compound  symmetry  case  theory  calculated band gap E_g [eV]  expt.
zinc monoselenide  -  thin film exposing the (10-10) face, thickness of about 10 Å, with substitution of the outermost Se by O  PBE0@PBE  2.64  -
AsB4N2P  No. 1  -  r2SCAN+D3(BJ)  0.00  -
hafnium zirconate  No. 14  -  PW91  3.50  -
rhombohedral germanium(II) telluride  -  (11-20)-oriented surface, thickness t = 16.9 Å  DFT (LDA)  0.63  bulk GeTe (R3m): optical gap = 0.8 eV (crystalline, approximate absorption edge, probably Burstein-shifted above the true gap)
HfSi2Ti  -  thin film exposing the (100) face, ~7 Å thick, indexed on the ordered crystal's axes, outermost Ti replaced by Zr  r2SCAN+rVV10  0.00  -
Ga3In2P5  No. 160  (11-20)-oriented surface, thickness t = 7.9 Å  DFT (LDA)  1.21  Ga0.6In0.4P (alloy, F-43m): band gap = 1.85 eV (approximate, 30-35 nm film made by In ion implantation into GaP(111) and annealing)
GeSc2SeTe3  No. 44  (010)-oriented surface, thickness t = 5.7 Å  HSEsol  0.93  -
NbWSi4  C2/m  (100) surface, 8.0 Å film  rSCAN  0.00  -
Ge2Si  No. 15  -  DFT-r2SCAN  0.69  -
Sb2SeTe2  R3m  sheet, 2 layers  HSEsol  0.55  bulk Sb2SeTe2 (alloy, R-3m): band gap = 0.38 eV (4.2 K, infrared transmission)
GeSi3  No. 160  (11-20)-oriented surface, 5.8 Å slab, dangling bonds saturated with H  PBE0@PBE  2.80  -
AlInPSb  No. 160  (11-20)-oriented surface, thickness t = 8.5 Å  HSE06@PBE  1.71  -
O4SiSn  No. 113  (001)-oriented surface, thickness t = 11.9 Å  HSE03  1.41  -
Eu4SeS3  Pm-3m  -  PW91  0.00  -
GeO4Ti  No. 31  (100)-oriented surface, thickness t = 5.8 Å  HSEsol  4.59  -
MgO2Zn  No. 8  -  HSE06@PBE  3.73  MgO2Zn (alloy, P63mc): band gap = 4.5 eV (film)
zinc metasilicate  No. 12  -  HSE06@PBE  4.40  -
Al2As2GaP  No. 156  -  DFT-PBEsol  1.16  -
CdMgO4Zn2  No. 8  -  HSE06@PBE  2.33  -
AlGaSb2  No. 26  (010)-oriented surface, thickness t = 7.5 Å  DFT-PBE  0.83  -
C2HfSi  No. 160  (11-20)-oriented surface, thickness t = 8.2 Å  DFT (LDA)  0.70  -
AgO  -  (101) film, about 8 Å thick  DFT-HSE06  0.00  -
Cl2Li5N  No. 10  -  DFT-PBE  2.01  -
gamma-GaSe  R3m  sheet, 2 layers  rev-vdW-DF2  1.35  GaSe (R3m): band gap = 2.3 eV (film, doped, 3 layers, 77 K, Scanning tunnelling spectroscopy)
alpha-aluminum(III) oxide  No. 167  -  DFT (LDA)  6.37  band gap = 8.86 eV (sapphire, perpendicular orientation)
Bi2GeTe4  No. 160  ultrathin sheet, layer number N = 1  LDA+SOC  0.00  bulk Bi2GeTe4 (trigonal, R-3m): band gap = 0.19 eV
N3Ta2W  No. 189  (10-10)-oriented surface, thickness t = 13.4 Å  DFT-PBEsol  0.00  -
Bi2SSb2SeTe4  -  ultrathin sheet  DFT-HSE06  1.11  -
α-NaFeO2-type potassium bismuth disulfide  -  (11-20)-oriented surface, thickness t = 8.3 Å  WC  1.95  bulk KBiS2 (R-3m): band gap = 1.55 eV (powder, diffuse reflectance)
Al3SiTi2  No. 6  -  AM05  0.00  -
rhombohedral dibismuth triselenide  -  -  DFT-HSE06  0.57  band gap = 0.16 eV (layered, ambient-pressure phase, optical)
C4GeSi3  No. 215  -  HSE06@PBE  2.45  -